Crystal; Symmetry; System; Functional; Remark; Result; experiment
Ca3SiO5; P-43m; -; HSE06; -; lowest optical phonon at the zone centre (negative if imaginary) 148.6 cm⁻¹; -
KLiMgTe2; I-4m2; -; RS-DDH; -; calculated smallest direct gap 3.525 eV; -
CdSnGe2P4; I-4; -; PBEsol; -; volume 23 Å³ per atom; -
Li2HgSiS2Se2; C2; -; r²SCAN; -; lowest optical phonon at the zone centre (negative if imaginary) 47.35 cm⁻¹; -
YAlN2; P3m1; -3% axial strain in the [1-100] direction; PBEsol on HSE06 bands with spin–orbit coupling; -; "electron mobility at 300 K (mean over directions) 367.1 cm²/(V s); electron mobility at 300 K (along the stress) 386.8 cm²/(V s); electron mobility at 300 K (across the stress, on average) 357.2 cm²/(V s); hole mobility at 300 K (mean over directions) 17.19 cm²/(V s); hole mobility at 300 K (along the stress) 20.75 cm²/(V s); hole mobility at 300 K (across the stress, on average) 15.41 cm²/(V s)"; -
Li9NTe3; Pm-3m; -; PBEsol; -; "lowest optical phonon at the zone centre (negative if imaginary) 91.55 cm⁻¹; mean electronic relative permittivity 5.823; mean lattice thermal conductivity at 300 K 2.346 W/(m K); mean lattice thermal conductivity at 300 K with a single isotope of each element 2.397 W/(m K); long-wavelength refractive index (mean over directions) 2.413; birefringence (extraordinary less ordinary index) 0.000"; -
BiSb3P4O4; P1; -; MACE-MPA-0+D3(BJ) (machine-learned potential); -; bulk modulus 34 GPa; -
CuHf2Sb3; P-4m2; -; PET-OMAD-S (machine-learned potential); -; bulk modulus 97 GPa; -
CuAlS2; P63/mmc; -; r2SCAN+D3(BJ)-ATM; -; "lowest optical phonon at the zone centre (negative if imaginary) 22.99 cm⁻¹; mean electronic relative permittivity 6.315; long-wavelength refractive index (mean over directions) 2.513"; CuAlS2 (chalcopyrite, I-42d): refractive index = 2.4
MgCN2; R-3m; -; PBEsol; -; "shear modulus (Hill average) 24.97 GPa; Young's modulus (Hill average) 69.36 GPa; elastic constant C11 149.2 GPa; elastic constant C12 45.59 GPa; elastic constant C13 61.55 GPa"; -
Pd2Au; C2/c; -; EAM (force field); -; energy relative to the I4/mmm structure -3.00 meV/atom; -
MgAl2Se4; P-42m; -; r2SCAN+D3(BJ); -; "lowest optical phonon at the zone centre (negative if imaginary) 93.73 cm⁻¹; mean lattice thermal conductivity at 300 K 12.13 W/(m K); lattice thermal conductivity across the c axis at 300 K 14.46 W/(m K); lattice thermal conductivity along the c axis at 300 K 7.464 W/(m K); mean lattice thermal conductivity at 300 K with a single isotope of each element 12.77 W/(m K)"; -
stannite Cu2CdSiTe4; -; -; r²SCAN; -; "density 5.768 g/cm³; mean distance to the nearest neighbour 2.595 Å; lattice constant a 6.147 Å; lattice constant c 11.86 Å; mean distance from the Cd site to its 4 nearest neighbours 2.841 Å"; density = 5.8811 g/cm³ (tetragonal, calculated from X-ray cell), a = 6.12, c = 11.79 Å (tetragonal)
Tl4AgBr3I2; C2/m; -; PBEsol; -; electron effective mass 0.50 electron masses; -
ordered CdSe0.5Te0.5; P-4m2; -1.5% axial strain in the [001] direction; SCAN; -; calculated band gap 0.8 eV; -
ordered Zn0.5Cd0.5Ga2O4; F-43m; -; LMBJ; -; electron effective mass 0.35 electron masses; -
PdAuAgGa; I-4m2; -; PBEsol; -; formation energy -0.3 eV per atom; -
K3MgCuBiO6; C2; -; rev-vdW-DF2; -; largest spin moment on one atom 0.563 μB; -
Cu2HOCl; P4mm; -; r2SCAN+D3(BJ); -; volume 13 Å³ per atom; -
beta-HfMo2O8; -; -1% (001) biaxial strain; r²SCAN; -; calculated smallest direct gap 3.383 eV; -
CaAgBiO4; I-4; -; AM05; doubtful; hole mass (harmonic mean over directions) 5.587 m_e; -
ordered In0.4Al0.6As0.6P0.4; Imm2; at 2 GPa; PBEsol; doubtful; "mean electronic relative permittivity 10.15; long-wavelength refractive index (mean over directions) 3.187"; -
Ba3GaO; Pm-3m; -; optB88-vdW; -; calculated band gap 0.0 eV; -
Mg2Y2Au2AgZn; P-4m2; -; rVV10; -; density of states within about 0.2 eV of the Fermi level 0.637 states/eV per atom; -
LaScAsTe; R3m; -; PBEsol; -; "resistivity times mean free path, ρλ (mean over directions) 21.73 10⁻¹⁶ Ω m²; resistivity times mean free path, ρλ (in the basal plane) 17.00 10⁻¹⁶ Ω m²; resistivity times mean free path, ρλ (along c) 49.05 10⁻¹⁶ Ω m²; Poisson's ratio (Hill average) 0.258; longitudinal speed of sound in a polycrystal 4.534 km/s; transverse speed of sound in a polycrystal 2.590 km/s"; -
fluorite-type SrCl2; -; -0.8% axial strain in the [110] direction; rVV10; -; volume 28 Å³ per atom; unstrained SrCl2 (Fm-3m): volume = 28.23 Å³/atom (diffraction)
MnCo2Pd; P4mm; -; PBEsol; -; "longitudinal speed of sound in a polycrystal 5.617 km/s; transverse speed of sound in a polycrystal 2.926 km/s; elastic Debye temperature 422.7 K"; -
ordered Sn1.5Si1.5Pb; P3m1; +0.5% (10-10) biaxial strain; PET-MAD-S 1.6+D3(BJ) (machine-learned potential); without LO-TO splitting; highest zone-center phonon 330 cm⁻¹; -
Fe3As2; P-3m1; on the lattice of Ru3As2; PBEsol; doubtful; lowest optical phonon at the zone centre (negative if imaginary) 88.25 cm⁻¹; -
LiZrIrSn; F-43m; -; PBEsol; -; formation energy -0.8 eV per atom; -
HfRh2Cu; P4/mmm; -; HSE12; -; lowest optical phonon at the zone centre (negative if imaginary) 119.5 cm⁻¹; -
SrPdRhGe2; I-4m2; -; r²SCAN; -; "density 7.563 g/cm³; mean distance to the nearest neighbour 2.656 Å; lattice constant a 4.273 Å; lattice constant c 10.64 Å; mean distance from the Sr site to its 16 nearest neighbours 3.367 Å"; -